{"formula": "Fe₃PdNi₂", "sg": "C2/m", "case": "(001) plane strained biaxially by -2%", "xc": "DFT-PBEsol", "magnetic moment [μ_B/atom]": 1.6}
{"formula": "Ga₂S₂Te", "sg": "I4/mmm", "xc": "PBE+D3(BJ)", "heat of formation [eV per atom]": -0.2}
{"formula": "HfVMn", "sg": "Imma", "case": "+2% uniaxial strain along [001]", "xc": "PET-OMat-S (machine-learned potential)", "volume [Å³/atom]": 15}
{"formula": "Cs₂PbSnCl₆", "sg": "P4/m", "xc": "DFT-PBEsol", "conduction-band effective mass [m₀]": 0.23}
{"formula": "Sc₄AlN₅", "sg": "C2/m", "case": "(010) plane strained biaxially by -2%", "xc": "DFT-PBE", "lattice constant a [Å]": 10.19, "cell parameter along the b axis [Å]": 3.170, "c lattice constant [Å]": 7.538, "D_calc [g/cm3]": 4.321, "average nearest-neighbor distance [Å]": 2.156, "d_min(Sc–first shell) [Å]": 2.173}
{"formula": "Ruddlesden–Popper Sr₃Ru₂O₇", "sg": "I4/mmm", "case": "ε_[001] = -2.4%, uniaxial", "experiment": "unstrained Sr3Ru2O7 (I4/mmm): volume = 12.96 Å³/atom (diffraction)", "xc": "DFT-PBEsol", "volume [Å³/atom]": 13}
{"formula": "Hg₂SnS₃", "sg": "P3̄m1", "xc": "DFT-r2SCAN", "D(E) averaged from about 0.2 eV below to about 0.2 eV above EF [states/eV per atom]": 0.213}
{"formula": "TiNb₂Mo₅", "sg": "Cm", "xc": "MACE-MPA-0 (machine-learned potential)", "remark": "without LO-TO splitting", "maximum zone-center phonon frequency (no LO-TO splitting) [1/cm]": 264}
{"formula": "Ga₃Al₅As₈", "sg": "P3m1", "case": "(112̄0) plane strained biaxially by +2.4%", "xc": "DFT (LDA)", "volume [Å³/atom]": 23}
{"formula": "TaNbO₅", "sg": "Pmc2₁", "case": "(001) plane strained biaxially by -1.5%", "xc": "DFT-r2SCAN", "longest center-to-vertex distance in the Ta coordination polyhedron [Å]": 2.046, "strain along the (001) plane normal [%]": 0.975}
{"formula": "Hf4CdAlC2", "sg": "P-6m2", "xc": "DFT-r2SCAN", "computed band gap [eV]": 0.0}
{"formula": "Zn₆PAs₃", "sg": "R3̄m", "xc": "DFT-r2SCAN", "heat of formation [eV per atom]": 0.0}